r²SCAN+rVV10 gives MoRe2Te6 (C2/m, monoclinic) (under 4 GPa) a lattice constant a of 16.87 Å, a lattice constant b of 3.383 Å, a lattice constant c of 7.873 Å, a density of 9.826 g/cm³, a mean distance to the nearest neighbour of 2.646 Å and a shortest distance from Mo to its first shell of neighbours of 2.728 Å.
r2SCAN gives BeCdHg4Te8Zn2 (Cm, monoclinic) (under 2 GPa) a lattice constant a of 30.18 Å, a lattice constant b of 4.393 Å, a lattice constant c of 7.642 Å, a density of 7.030 g/cm³, a mean distance to the nearest neighbour of 2.662 Å and a shortest distance from Te to its first shell of neighbours of 2.442 Å.
PBEsol predicts that CrNi12Sn3 (P4/mmm, tetragonal) has a lattice constant a of 3.641 Å, a lattice constant c of 14.46 Å, a density of 9.643 g/cm³ and a mean distance to the nearest neighbour of 2.525 Å.
HSE06 gives Ag3AsK3Sb (R3m, rhombohedral) (under 1.5 GPa) a lattice constant a of 6.031 Å, a lattice constant c of 21.80 Å, a density of 4.626 g/cm³, a mean distance to the nearest neighbour of 2.926 Å, a shortest distance from K to its first shell of neighbours of 3.278 Å and a longest distance from K to its first shell of neighbours of 4.143 Å.
r²SCAN+D3(BJ) gives CaLi4P2 (Cmmm, orthorhombic) a lattice constant a of 4.016 Å, a lattice constant c of 4.026 Å, a density of 1.778 g/cm³ and a mean distance to the nearest neighbour of 2.490 Å.
PBEsol predicts that AgBaBi (P63/mmc, hexagonal) ((11-20) biaxial strain, ε = -1.5%) has a lattice constant a of 4.878 Å, a lattice constant c of 8.985 Å, a density of 8.047 g/cm³, a mean distance to the nearest neighbour of 3.068 Å, a shortest distance from Ba to its first shell of neighbours of 3.570 Å and a longest distance from Ba to its first shell of neighbours of 3.639 Å. When unstrained AgBaBi (P63/mmc) is measured, a = 4.953, c = 9.146 Å.
r2SCAN gives nickel tungsten oxide (P2/c, monoclinic) a lattice constant a of 4.586 Å, a lattice constant b of 5.663 Å, a lattice constant c of 4.920 Å, a density of 7.967 g/cm³, a mean distance to the nearest neighbour of 1.883 Å and a β of the conventional cell of 90.06 °. Measurements on it find a = 4.599, b = 5.661, c = 4.907 Å (powder, on the paper's own axes).
r2SCAN gives B3CHf2 (Imm2, orthorhombic) (-3% strain applied along the [010] axis) a lattice constant a of 3.072 Å, a lattice constant b of 6.949 Å, a lattice constant c of 5.298 Å, a density of 11.79 g/cm³, a mean distance to the nearest neighbour of 1.983 Å and a shortest distance from B to its first shell of neighbours of 1.704 Å.
PBEsol predicts that AgAs2AuEu2 (P-6m2, hexagonal) has a lattice constant a of 4.442 Å, a lattice constant c of 7.851 Å, a density of 9.391 g/cm³, a mean distance to the nearest neighbour of 2.785 Å, a shortest distance from Eu to its first shell of neighbours of 3.225 Å and a longest distance from Eu to its first shell of neighbours of 3.234 Å.
r2SCAN predicts that BaTiS4 (C2/c) (-1% biaxial strain in the (100) plane) has a lattice constant a of 7.090 Å, a lattice constant b of 16.64 Å, a lattice constant c of 5.642 Å, a density of 3.143 g/cm³, a mean distance to the nearest neighbour of 2.326 Å and a shortest distance from S to its first shell of neighbours of 2.063 Å.
r2SCAN gives HfZnZr4 (P4/mmm, tetragonal) a lattice constant a of 3.220 Å, a lattice constant c of 12.51 Å, a density of 7.793 g/cm³, a mean distance to the nearest neighbour of 3.040 Å, a shortest distance from Zn to its first shell of neighbours of 2.907 Å and a longest distance from Zn to its first shell of neighbours of 3.220 Å.
r2SCAN predicts that AlGa5N4P2 (R3, rhombohedral) has a lattice constant a of 5.876 Å, a lattice constant c of 16.75 Å, a density of 4.908 g/cm³ and a mean distance to the nearest neighbour of 2.023 Å.
r2SCAN gives B2 CoGa (Pm-3m) (+1.5% biaxial strain in the (111) plane) a lattice constant a of 2.864 Å, a density of 9.098 g/cm³, a mean distance to the nearest neighbour of 2.440 Å, a shortest distance from Ga to its first shell of neighbours of 2.440 Å, a longest distance from Ga to its first shell of neighbours of 2.493 Å and a strain normal to the (111) plane of -0.922 %. Experimentally, unstrained CoGa (CsCl (B2) type, Pm-3m) has a = 2.87 Å.
r2SCAN gives Hf3ZrO8 (P-4m2) a lattice constant a of 3.571 Å, a lattice constant c of 10.37 Å, a density of 9.473 g/cm³, a mean distance to the nearest neighbour of 2.058 Å, a shortest distance from Zr to its first shell of neighbours of 2.067 Å and a longest distance from Zr to its first shell of neighbours of 2.067 Å.
r²SCAN+D3(BJ) gives PtV2Se6 (C2/m) (no spin) a lattice constant a of 12.95 Å, a lattice constant b of 3.450 Å, a lattice constant c of 8.348 Å, a density of 7.085 g/cm³ and a mean distance to the nearest neighbour of 2.466 Å.
r2SCAN gives CoHg3Ti4 (P4/mmm, tetragonal) (remark: doubtful: two programs disagree under PBEsol) a lattice constant a of 3.074 Å and a lattice constant c of 14.71 Å.
PBEsol predicts that RuGe (C2/m) has a lattice constant a of 11.64 Å, a lattice constant b of 3.841 Å, a lattice constant c of 5.543 Å, a density of 9.593 g/cm³, a mean distance to the nearest neighbour of 2.501 Å and a β of the conventional cell of 103.9 °.
r2SCAN gives Al2NbO8Ta (Cm, monoclinic) ((100) biaxial strain, ε = -2%) a lattice constant a of 12.31 Å, a lattice constant b of 3.697 Å, a lattice constant c of 6.342 Å, a density of 5.482 g/cm³, a mean distance to the nearest neighbour of 1.847 Å and a shortest distance from Nb to its first shell of neighbours of 1.785 Å.
r2SCAN gives P4TaTi3 (C2, monoclinic) a lattice constant a of 4.677 Å, a lattice constant b of 11.41 Å, a lattice constant c of 4.676 Å, a density of 5.968 g/cm³, a mean distance to the nearest neighbour of 2.495 Å and a β of the conventional cell of 90.30 °.
r2SCAN predicts that Ir3Mo5Ni2 (Cm, monoclinic) (under 10 GPa) has a lattice constant a of 9.971 Å, a lattice constant b of 2.688 Å, a lattice constant c of 10.25 Å, a density of 14.23 g/cm³, a mean distance to the nearest neighbour of 2.586 Å and a mean distance from the Ir site to its 12 nearest neighbours of 2.685 Å.
r2SCAN predicts that AuIr3 (I4/mmm, tetragonal) has a lattice constant a of 3.917 Å, a lattice constant c of 7.815 Å, a density of 21.43 g/cm³, a mean distance to the nearest neighbour of 2.766 Å and a shortest distance from Au to another atom of 2.766 Å.
r2SCAN gives Au5NbPd3 (Imm2, orthorhombic) a lattice constant a of 3.955 Å, a lattice constant b of 8.797 Å, a lattice constant c of 8.596 Å, a density of 15.51 g/cm³ and a mean distance to the nearest neighbour of 2.783 Å.
r2SCAN predicts that trichromium dicarbide (Cmcm, orthorhombic) ((001) biaxial strain, ε = +2%) has a lattice constant a of 2.868 Å, a lattice constant b of 9.355 Å, a lattice constant c of 6.736 Å, a density of 6.616 g/cm³, a mean distance to the nearest neighbour of 1.967 Å and a shortest distance from Cr to its first shell of neighbours of 1.934 Å. In experiments on unstrained Cr3C2 (Pnma), the density is 6.68 g/cm³ (288 to 298 K).
r²SCAN+rVV10 gives NbS5SeSn2 (P3m1, trigonal) a lattice constant a of 3.592 Å, a lattice constant c of 17.93 Å, a density of 4.721 g/cm³, a mean distance to the nearest neighbour of 2.552 Å, a shortest distance from S to its first shell of neighbours of 2.508 Å and a longest distance from S to its first shell of neighbours of 2.555 Å.
HSE06+D3 gives S3Sb4Se2Te (P3m1, trigonal) (+0.75% strain applied along the [1-100] axis) a lattice constant a of 3.995 Å, a lattice constant c of 19.62 Å, a density of 5.347 g/cm³, a mean distance to the nearest neighbour of 2.774 Å, a shortest distance from S to its first shell of neighbours of 2.643 Å and a longest distance from S to its first shell of neighbours of 2.899 Å.
r2SCAN predicts that PdRh (I41/amd, tetragonal) (+2% strain applied along the [001] axis) has a lattice constant a of 3.829 Å, a lattice constant c of 7.867 Å, a density of 12.05 g/cm³, a mean distance to the nearest neighbour of 2.708 Å, a shortest distance from Pd to its first shell of neighbours of 2.708 Å and a longest distance from Pd to its first shell of neighbours of 2.745 Å.
r2SCAN gives CoNiPtSi3 (Pmm2, orthorhombic) (-1.2% strain applied along the [100] axis) a lattice constant a of 3.683 Å, a lattice constant b of 3.808 Å, a lattice constant c of 5.769 Å, a density of 8.146 g/cm³, a mean distance to the nearest neighbour of 2.319 Å and a shortest distance from Si to its first shell of neighbours of 2.239 Å.
r2SCAN predicts that Cl3Cs2F2Zn (Amm2, orthorhombic) (+0.5% strain applied along the [010] axis) has a lattice constant a of 4.287 Å, a lattice constant b of 9.485 Å, a lattice constant c of 10.77 Å, a density of 3.605 g/cm³, a mean distance to the nearest neighbour of 2.398 Å and a shortest distance from Zn to its first shell of neighbours of 1.935 Å.
r2SCAN gives MoWGe4 (Cmmm) (at 4 GPa) a lattice constant a of 4.664 Å, a lattice constant b of 8.132 Å, a lattice constant c of 4.666 Å, a density of 10.70 g/cm³, a mean distance to the nearest neighbour of 2.655 Å and a shortest distance from W to its first shell of neighbours of 2.679 Å.
r2SCAN gives MgSb4Sn2Zn (I-4, tetragonal) a lattice constant a of 6.424 Å, a lattice constant c of 38.53 Å, a density of 5.101 g/cm³ and a mean distance to the nearest neighbour of 2.745 Å.
PBEsol predicts that UAs2 (Pnma) (+3.6% biaxial strain in the (100) plane) has a lattice constant a of 6.689 Å, a lattice constant b of 3.959 Å, a lattice constant c of 9.580 Å, a density of 10.15 g/cm³, a mean distance to the nearest neighbour of 2.796 Å and a shortest distance from As to its first shell of neighbours of 2.652 Å.
PBEsol gives Pd3V (Fmmm, orthorhombic) ((001) biaxial strain, ε = +1%) a lattice constant a of 5.446 Å, a lattice constant b of 5.453 Å, a lattice constant c of 7.628 Å, a density of 10.86 g/cm³, a mean distance to the nearest neighbour of 2.711 Å and a shortest distance from V to its first shell of neighbours of 2.711 Å.